DFT results

[HSE06 hybrid DFT] Mg6SbAs3 in #8, neutral vacancy on the Mg sublattice (site 6 of 6), 30-atom simulation cell: computed largest Eg near the Fermi energy = 1.276 eV, computed HOMO-LUMO energy gap ΔEHL = 0.000 eV, maximum local spin moment = 0.000 μ_B
[DFT-LDA] HfZrO4 in P21/m: computed largest Eg near the Fermi energy = 4.203 eV, computed HOMO-LUMO energy gap ΔEHL = 4.203 eV
[mBJ] lanthanum copper oxytelluride in #129, Sb-for-Te substitution, 1 out of 8: computed largest Eg near the Fermi energy = 1.244 eV, computed HOMO-LUMO energy gap ΔEHL = 0.000 eV; vs experiment: undoped LaCuOTe (ZrCuSiAs type, P4/nmm): band gap 2.3 eV (direct)
[SCAN] WMoSe2Te2 in #156, neutral Se on the Te site (next to 3 Mo), 24-atom simulation cell: computed largest Eg near the Fermi energy = 0.714 eV, computed HOMO-LUMO energy gap ΔEHL = 0.714 eV
[DFT-LDA] Cd6S5Se in #8, Zn-for-Cd substitution (site 1 of 6), 1 out of 18: computed largest Eg near the Fermi energy = 0.803 eV, computed HOMO-LUMO energy gap ΔEHL = 0.803 eV
[DFT-LDA] Ge8SSe7 in #6, Br-for-Se substitution (site 5 of 5), 14.3% Br doping: computed largest Eg near the Fermi energy = 0.318 eV, computed HOMO-LUMO energy gap ΔEHL = 0.000 eV
[GFN1-xTB (tight binding)] 15R-carborundum, Al-for-Si substitution (site 3 of 5), 6.67% Al doping: computed largest Eg near the Fermi energy = 2.252 eV, computed HOMO-LUMO energy gap ΔEHL = 0.000 eV; vs experiment: undoped SiC (15R, R3m): band gap 3.0 eV (indirect)
[PBE+D3] In2GaN3 in #156, neutral vacancy on the N sublattice (site 1 of 6), 36-atom simulation cell: computed largest Eg near the Fermi energy = 0.413 eV, computed HOMO-LUMO energy gap ΔEHL = 0.000 eV
[HSE06 hybrid DFT] In4GaAs4Sb in #8: computed largest Eg near the Fermi energy = 0.386 eV, computed HOMO-LUMO energy gap ΔEHL = 0.386 eV
[HSE06@PBE] kyawthuite (bismuth antimonate), neutral Sb on the Bi site, 36-atom simulation cell: computed largest Eg near the Fermi energy = 3.877 eV, computed HOMO-LUMO energy gap ΔEHL = 3.877 eV
[GGA-PBEsol] In3GaO6 in #146, Cd-for-Ga substitution, 1 out of 4: computed largest Eg near the Fermi energy = 0.777 eV, computed HOMO-LUMO energy gap ΔEHL = 0.000 eV
[HSE06@PBE] Pb4SnS2Te3 in C2/m: computed largest Eg near the Fermi energy = 0.516 eV, computed HOMO-LUMO energy gap ΔEHL = 0.516 eV
[GGA-PBE] K3Cl2Br in P-6m2, neutral K vacancy (next to 6 Cl), 24-atom cell: computed largest Eg near the Fermi energy = 4.721 eV, computed HOMO-LUMO energy gap ΔEHL = 0.000 eV
[HSE06 hybrid DFT] rhombohedral Sb2Te3 in R-3m: computed largest Eg near the Fermi energy = 0.472 eV, computed HOMO-LUMO energy gap ΔEHL = 0.472 eV; vs experiment: band gap 0.3 eV (rhombohedral)
[LAK] magnesite (magnesium carbonate): computed largest Eg near the Fermi energy = 5.881 eV, computed HOMO-LUMO energy gap ΔEHL = 5.881 eV
[PBE0@PBE] In3AlN4 in Pm: computed largest Eg near the Fermi energy = 1.965 eV, computed HOMO-LUMO energy gap ΔEHL = 1.965 eV
[HSE06@PBE] tetragonal zirconium oxide sulfide, neutral vacancy on the O sublattice, 24-atom simulation cell: computed largest Eg near the Fermi energy = 1.614 eV, computed HOMO-LUMO energy gap ΔEHL = 1.614 eV
[HSEsol] CdSc2S4 in I-4, Zn substituting for Sc (site 2 of 2), 1 in 10: computed largest Eg near the Fermi energy = 2.943 eV, computed HOMO-LUMO energy gap ΔEHL = 0.353 eV, net spin magnetization integrated over the cell = 1 μ_B, maximum local spin moment = 0.126 μ_B; vs experiment: undoped CdSc2S4 (spinel, Fd-3m): optical gap 2.3 eV (optical absorption)
[HSE06 hybrid DFT] Cd2HgF6 in #164: computed largest Eg near the Fermi energy = 3.928 eV, computed HOMO-LUMO energy gap ΔEHL = 3.928 eV
[GGA-PBEsol] tetragonal zirconium(IV) oxide, P-for-O substitution, 1 out of 16: computed largest Eg near the Fermi energy = 1.374 eV, computed HOMO-LUMO energy gap ΔEHL = 0.156 eV; vs experiment: undoped ZrO2 (tetragonal, P42/nmc): band gap 5.8 eV
[PBE+D3(BJ)] CdHg3I3Br5 in #25, neutral Cd on the Hg site (next to 2 Br and 2 I), 24-atom simulation cell: computed largest Eg near the Fermi energy = 1.275 eV, computed HOMO-LUMO energy gap ΔEHL = 1.275 eV
[HSEsol] Bi2Te2Se, neutral Bi-on-Te antisite in a sheet, 35-atom cell: computed largest Eg near the Fermi energy = 0.915 eV, computed HOMO-LUMO energy gap ΔEHL = 0.282 eV, net spin magnetization integrated over the cell = 1 μ_B, maximum local spin moment = 0.265 μ_B
[HSE06@PBE] In4TeSe2S in #156, neutral Se on the Te site (site 2 of 2), 48-atom simulation cell: computed largest Eg near the Fermi energy = 0.729 eV, computed HOMO-LUMO energy gap ΔEHL = 0.729 eV
[vdW-DF-C09] Ge3Si4 in P1: computed largest Eg near the Fermi energy = 0.511 eV, computed HOMO-LUMO energy gap ΔEHL = 0.511 eV
[HSE06 hybrid DFT] tungsten sulfide selenide in #2, Bi-for-Se substitution (site 1 of 2), 1 out of 8: computed largest Eg near the Fermi energy = 0.917 eV, computed HOMO-LUMO energy gap ΔEHL = 0.000 eV; vs experiment: WSeS (P3m1): optical gap 1.89 eV (film, 1 layer, 4 K, reflectance contrast and photoluminescence)
[HSEsol] HfZrS3Se in P3m1, P substituting for Se, 1 in 4: computed largest Eg near the Fermi energy = 0.579 eV, computed HOMO-LUMO energy gap ΔEHL = 0.000 eV
[TPSS] HfTiO4 in Pc, neutral O vacancy (next to 2 Hf and 2 Ti), 24-atom cell (remark: doubtful: a label or description may not fit the structure that was computed): computed largest Eg near the Fermi energy = 2.253 eV, computed HOMO-LUMO energy gap ΔEHL = 0.732 eV; vs experiment: HfTiO4 (orthorhombic, Pbcn): optical gap 3.42 eV (film, annealed, indirect allowed transition, XPS Hf:Ti 0.38:0.62, optical absorption)
[GGA-PBEsol] W3MoTe8 in #187: computed largest Eg near the Fermi energy = 0.918 eV, computed HOMO-LUMO energy gap ΔEHL = 0.918 eV
[r²SCAN+D4] gallium monosulfide in #186: computed largest Eg near the Fermi energy = 1.831 eV, computed HOMO-LUMO energy gap ΔEHL = 1.831 eV; vs experiment: GaS (P63/mmc): band gap 2.55 eV (derivative of transmittance and reflectance spectra)
[HSE06@PBE] Cd2HgTe3 in #119, neutral native Cd interstitial, 30-atom simulation cell: computed largest Eg near the Fermi energy = 1.091 eV, computed HOMO-LUMO energy gap ΔEHL = 1.091 eV
[MS2] In4GaAlAs6 in #1: computed largest Eg near the Fermi energy = 0.544 eV, computed HOMO-LUMO energy gap ΔEHL = 0.544 eV
[GGA-PBE] rhombohedral diindium trioxide, W-for-In substitution, 1 out of 12: computed largest Eg near the Fermi energy = 0.652 eV, computed HOMO-LUMO energy gap ΔEHL = 0.000 eV; vs experiment: undoped In2O3 (corundum type, R-3c): band gap 3.0 eV (approximate)